DFT results

## V3B4 (space group Immm), +1% uniaxial strain along [100]
SOGGA11 results
volume per atom: 9.0 Å³ per atom
measured: unstrained V3B4 (Immm): volume 8.52 Å³/atom (diffraction)

## ordered Ge0.25Si0.75 (space group R3m), biaxially strained by +0.8% in the (0001) plane
r2SCAN results
calculated minimum direct band gap: 1.273 eV

## Ca2La4NPSn2 (space group I4/mmm)
PBEsol results
formation energy from the elements: -0.93 eV atom⁻¹

## CoO6Sr3 (space group C2/m)
r2SCAN+rVV10 results
electronic DOS in a window of about ±0.2 eV centered on the Fermi energy: 0.510 states/eV per atom
spin polarization near the Fermi level: -99.99 %
largest atomic spin magnetic moment: 1.763 μ_B